DFT results

Be2Fe(PO4)2 [P-3] / r2SCAN+U / calculated direct gap E_g^dir: 3.49 eV
BaLaMnFeO6 [F-43m] / r2SCAN meta-GGA / calculated direct gap E_g^dir: 1.49 eV
CaYbHf2O6 [P21/m] / HSE06 hybrid DFT / calculated direct gap E_g^dir: 2.27 eV
KLi6AsSe2 [P4/nmm] / HSE06 hybrid DFT / calculated direct gap E_g^dir: 2.74 eV
Ba2IrH5 [I4mm] / HSE06 hybrid DFT / calculated direct gap E_g^dir: 0.80 eV
Ac2InSe4I [Pbam] / r2SCAN meta-GGA / calculated direct gap E_g^dir: 0.65 eV
ScBN2 [R-3m] / HSE06 hybrid DFT / calculated direct gap E_g^dir: 4.26 eV
LaWN3 [Pna21] / HSE06 hybrid DFT / calculated direct gap E_g^dir: 1.46 eV [expt.: LaWN3 (R3c): smallest direct gap = 2.2 eV (powder)]
Cu2ZnSiSe4 [I-4] / HSE06 hybrid DFT / calculated direct gap E_g^dir: 1.97 eV / theoretical density: 5.17 g/cm^3 / energy above the convex hull of competing phases: -19 meV per atom [expt.: Cu2ZnSiSe4 (orthorhombic, Pmn21): density = 5.25 g/cm³ (calculated from lattice parameters); Cu2ZnSiSe4 (wurtz-stannite, Pmn21): smallest direct gap = 2.35 eV (300 K)]
CsCuBeS2 [Cmme] / HSE06 hybrid DFT / calculated direct gap E_g^dir: 2.88 eV
LaMoN3 [Pna21] / r2SCAN+rVV10 / calculated direct gap E_g^dir: 1.06 eV
BaThBr6 [Pmma] / HSE06 hybrid DFT / calculated direct gap E_g^dir: 4.01 eV